Simulation summary

DD-RSH-CAM gives Cs6Au4BrCl (I4/mmm) a calculated minimum direct band gap of 2.789 eV. TASK gives strontium zinc oxide (SrZnO2) (R-3m) a hole conductivity effective mass (directional harmonic mean) of 1.464 m_0. PET-OMat-S (machine-learned potential) gives tungsten oxide (WO3) (P-421m) (biaxially strained by -2.25% in the (100) plane) (remark: doubtful) a strain-induced change in total energy of 16.77 meV/atom and an average in-plane stress (tensile positive) of -8.685 GPa. PET-OMat-S (machine-learned potential) predicts that intermetallic Rb2LiBi (Cmcm) (remark: without LO-TO splitting) has a maximum zone-center phonon frequency (no LO-TO splitting) of 392 cm⁻¹. LDA gives calcium oxide (CaO3) (Aea2) a mean atomic volume of 11.3 Å3/atom. In the lab, WS2 (P63/mmc) shows a thermal conductivity of 2.9 W/(m K) (along c, 295 K, frequency-domain thermoreflectance). r2SCAN+D3(BJ) predicts that rhombohedral WS2 (remark: doubtful: two programs disagree under rev-vdW-DF2) has a c-axis phonon thermal conductivity κ_ph at T = 300 K of 3.514 W/(m K). vdW-DF3-opt2 gives Cr3Si-type V3Au a mean density of states in a window of roughly ±0.2 eV centred on E_F of 1.768 states/eV per atom. PBEsol+DMFT gives Mg2V2IBr7 (Cm) (remark: not the ground state) a max. long-lived d moment (PM state) of 2.993 μ_B and a largest instantaneous d-shell moment m_inst of 3.078 μ_B. r²SCAN predicts that silver aluminum oxide (AgAlO2) (Pna21) (biaxially strained by -1.2% in the (001) plane) has a calculated minimum direct band gap of 1.491 eV. GGA-PBEsol gives calcium strontium niobium oxide (Ca3SrNb2O9) (P-3m1) an electron band mass of 0.73 m_0. GW (G0W0 from HSE06) gives calcium telluride (CaTe) (Pm-3m) (at 1.5 gigapascals) a calculated minimum direct band gap of 0.842 eV. GGA-PBEsol predicts that stannite Cu2ZnSiTe4 (I-42m) (biaxially strained by +1.2% in the (100) plane) has a lowest q = 0 optical phonon frequency ν_opt (minus sign if imaginary) of 53.05 cm⁻¹. r²SCAN gives cadmium mercury telluride (Cd7HgTe8) (P3m1) a hole conductivity effective mass (directional harmonic mean) of 0.224 m_0. optPBE-vdW predicts that RuCuBi2O6 (R3) (at 2 GPa) (remark: not the ground state) has a magnetic moment of 0.28 μ_B/atom. r²SCAN predicts that niobium titanium silicide (NbTiSi2) (Pmn21) has a calculated density of 5.446 g/cc, a ⟨d_NN⟩ of 2.486 Å, a unit-cell parameter a of 3.680 Å, a lattice parameter b of 6.506 Å, a lattice parameter c of 5.016 Å and a ⟨d_NN⟩ (Nb site, 7-fold coordination) of 2.657 Å. PET-OMat-S+D3(BJ) (machine-learned potential) predicts that delafossite YCuO2 (R-3m) (+1.5% shear strain between [11-20] and [1-100]) has an orientation-averaged phonon thermal conductivity at 300 K of 16.27 W/(m K), an in-plane (⊥ c) lattice thermal conductivity at 300 K of 14.37 W/(m K), a c-axis phonon thermal conductivity κ_ph at T = 300 K of 20.08 W/(m K) and a directionally averaged lattice thermal conductivity at 300 K without isotope scattering of 16.40 W/(m K).